formula, symmetry, experimental value, theory, result
GaPO4, No. 4, -, r2SCAN shifted to the HSE06 gap, direct absorption edge (α = 1 μm⁻¹) 7.60 eV; calculated onset energy in excess of the band gap E_g 0.94 eV; direct absorption edge (α = 10 μm⁻¹) 8.17 eV; direct optical absorption coefficient α at λ = 589 nm 0.00 per μm; ideal solar cell efficiency for a 0.5 μm thick absorber with direct absorption only 0.0 %
TlYSe2, No. 194, -, r2SCAN+rVV10, average electron effective mass 0.51 m₀
Ni2HfTe3, No. 11, -, r2SCAN+rVV10, intraband plasma frequency 2.27 eV; r.m.s. Fermi speed 2.75 ×10⁵ m/s; product of resistivity and mean free path 29.2 ×10⁻¹⁶ Ω m²; plasma frequency along the direction where it is lowest 1.28 eV; maximum plasma frequency 3.18 eV; resistivity–mean free path product along the best axis 15.9 ×10⁻¹⁶ Ω m²
YAgZn, No. 12, -, DFT (r2SCAN), mean Bader charge on yttrium atoms 1.66 e; mean Bader charge on silver atoms -1.07 e; mean Bader charge on zinc atoms -0.60 e
LaHICl, No. 186, -, hybrid DFT (HSE06), calculated E_g 4.52 eV
Cs2CeAg2Te4, No. 12, -, r2SCAN+rVV10, average electron effective mass 28.00 m₀
C6H6ClN, No. 14, -, r2SCAN + spin-orbit coupling, hole-band spin splitting 0.00 meV; k-linear spin-splitting coefficient of the valence band 0.00 eV Å; magnitude of the conduction-band spin splitting 0.00 meV; spin-splitting parameter α of the conduction band 0.00 eV Å
TiNbZnIn, No. 47, -, DFT (r2SCAN), mean atoms-in-molecules (AIM) basin volume for Ti 11.9 Å³; mean atoms-in-molecules (AIM) basin volume for Nb 18.8 Å³; mean atoms-in-molecules (AIM) basin volume for Zn 17.1 Å³; mean atoms-in-molecules (AIM) basin volume for In 21.4 Å³
Tl3Sr2NpS6, No. 12, -, r2SCAN+rVV10 shifted to the HSE06 gap, refractive index extrapolated to infinite wavelength 2.64; high-frequency dielectric constant ε_∞ 6.97; refractive index n (λ = 589 nm) 3.20; static electronic birefringence 0.204; birefringence at 589 nm 0.419; direct absorption edge (α = 1 μm⁻¹) 1.56 eV
K4TcO5, No. 79, -, DFT (r2SCAN), Tc atomic magnetic moment μ(Tc) 0.45 Bohr magnetons
BaPdIO6, C2, -, DFT (r2SCAN), shortest I–O bond length 1.86 Å; shortest Pd–O bond length 2.01 Å; shortest Ba–O bond length 2.67 Å
Ni5SiS2, No. 139, -, r2SCAN+rVV10, zz component of the Si electric-field-gradient tensor in its principal axis system -0.47 ×10²¹ V/m²; EFG asymmetry parameter η at the Si site 0.00; zz component of the S electric-field-gradient tensor in its principal axis system -2.37 ×10²¹ V/m²; EFG asymmetry parameter η at the S site 0.00; absolute value of eQV_zz/h at the sulfur nucleus 3.97 MHz; highest-frequency S NQR line 1.99 MHz
YbTaO4, No. 15, -, DFT (r2SCAN), average electron effective mass 37.00 m₀
CrB6H16, No. 2, -, r2SCAN+rVV10, mean atoms-in-molecules (AIM) basin volume for Cr 11.9 Å³; mean atoms-in-molecules (AIM) basin volume for B 4.5 Å³; mean atoms-in-molecules (AIM) basin volume for H 9.1 Å³
TiTa3Nb3, No. 11, -, DFT (r2SCAN), wavelength of the dip in R(λ) 560 nm; dip reflectivity R_dip 45 %
Sr2CdSbP, Cmc21, -, r2SCAN+rVV10, hole eff. mass (a direction) 0.20 m₀; m_h* (∥ c) 1.5 m₀; effective mass of holes in the b direction 1.8 m₀
Rb2Hg(SeO3)2, No. 166, -, r2SCAN shifted to the HSE06 gap, direct absorption edge (α = 1 μm⁻¹) 4.21 eV; calculated onset energy in excess of the band gap E_g 0.52 eV; direct absorption edge (α = 10 μm⁻¹) 4.96 eV; direct optical absorption coefficient α at λ = 589 nm 0.00 per μm; ideal solar cell efficiency for a 0.5 μm thick absorber with direct absorption only 0.0 %
FrNO2, No. 152, -, r2SCAN shifted to the HSE06 gap, refractive index extrapolated to infinite wavelength 1.63; high-frequency dielectric constant ε_∞ 2.65; refractive index n (λ = 589 nm) 1.65; static electronic birefringence 0.114; birefringence at 589 nm 0.123; Abbe coefficient 43
Mg2Ir3Ge, No. 166, -, DFT (r2SCAN), ρλ along the worst axis 17.1 ×10⁻¹⁶ Ω m²
IrPdZnIn, No. 47, -, DFT (r2SCAN), interband ε_2 at 0.5 eV 46; interband ε_2 at 0.75 eV 27; interband ε_2 at 1 eV 18; interband ε_2 at 1.25 eV 20; interband ε_2 at 1.5 eV 22; interband ε_2 at 2 eV 18
YRh2B2, Fddd, -, DFT (r2SCAN), mean atoms-in-molecules (AIM) basin volume for Y 15.2 Å³; mean atoms-in-molecules (AIM) basin volume for Rh 18.2 Å³; mean atoms-in-molecules (AIM) basin volume for B 9.8 Å³
Mo2Ga2C, No. 194, bulk modulus = 139 GPa (synchrotron X-ray diffraction in a diamond anvil cell), DFT (r2SCAN), elastic shear modulus 94.0 GPa; elastic modulus 237 GPa; Poisson's ratio 0.26; mass density 7.89 g/cc; inverse volume compressibility 162 GPa; A^U 0.12
C7H8O3, P-1, -, r2SCAN+rVV10 shifted to the HSE06 gap, refractive index extrapolated to infinite wavelength 1.75; high-frequency dielectric constant ε_∞ 3.06; refractive index n (λ = 589 nm) 1.80; static electronic birefringence 0.446; birefringence at 589 nm 0.523; Abbe coefficient 19
BaAg8In4, No. 139, -, DFT (r2SCAN), intraband plasma frequency 5.38 eV; r.m.s. Fermi speed 8.23 ×10⁵ m/s; product of resistivity and mean free path 15.2 ×10⁻¹⁶ Ω m²; plasma frequency along the direction where it is lowest 4.60 eV; maximum plasma frequency 6.66 eV; resistivity–mean free path product along the best axis 10.5 ×10⁻¹⁶ Ω m²